DFT results

According to r2SCAN, AlPO4 (aluminium phosphate) (P222_1, orthorhombic) has an electronic permittivity by r2SCAN of 2.28. In experiments on AlPO4 (P3221), the electronic permittivity is 2.32 (in the basal plane, optical value quoted from Weber's handbook).

At the r2SCAN level, Al2O6ScY (Pmc2_1, orthorhombic) shows an electronic permittivity by r2SCAN of 3.99.

At the r2SCAN level, Ag2SeO4 (silver selenate) (Fddd, orthorhombic) shows an electronic permittivity by r2SCAN of 3.69.

At the r2SCAN level, As3Ga4P (I-42m, tetragonal) shows an electronic permittivity by r2SCAN of 10.93. When GaP0.25As0.75 (alloy, F-43m) is measured, the electronic permittivity is 10.291 (single crystal, 300 K, infrared optical measurement).

At the r2SCAN level, CaNbO2N (calcium niobium oxynitride) (Pmc2_1, orthorhombic) shows an electronic permittivity by r2SCAN of 6.31.

According to r2SCAN, ZrIBr (P31m) has an electronic permittivity by r2SCAN of 6.47.

According to r2SCAN, Li3InP2 (I-42d) has an electronic permittivity by r2SCAN of 7.50.

According to r2SCAN, BiGaO3 (R-3, rhombohedral) has an electronic permittivity by r2SCAN of 4.21.

At the r2SCAN level, BaSSe2Zr (Pnma, orthorhombic) shows an electronic permittivity by r2SCAN of 7.82.

At the r2SCAN level, Li2Ca2NdYF12 (P3) shows an electronic permittivity by r2SCAN of 2.39.

According to r2SCAN, ScF3 (scandium fluoride) (P6/mmm, hexagonal) has an electronic permittivity by r2SCAN of 2.01.

At the r2SCAN level, RbTlI2Br2 (Pnna) shows an electronic permittivity by r2SCAN of 3.06.